{"compound": "orthorhombic Cu2 V1", "space_group": "Immm, orthorhombic", "method": "DFT (r2SCAN)", "mean atomic volume [Å3/atom]": 12.0}
{"compound": "orthorhombic Ge6 Mo1 Ti2", "space_group": "C222, orthorhombic", "system": "(001) biaxial strain, ε = +1%", "method": "SevenNet-l3i5 (machine-learned potential)", "mean atomic volume [Å3/atom]": 16.2}
{"compound": "HfIrCu", "space_group": "Cmcm", "method": "rev-vdW-DF2", "mean atomic volume [Å3/atom]": 16.1}
{"compound": "hexagonal O2 Ti1", "space_group": "P6₃/mmc, hexagonal", "method": "GFN1-xTB (tight binding)", "mean atomic volume [Å3/atom]": 21.2, "expt.": "O2 Ti1 (P42/mnm): volume = 10.38 Å³/atom (diffraction)"}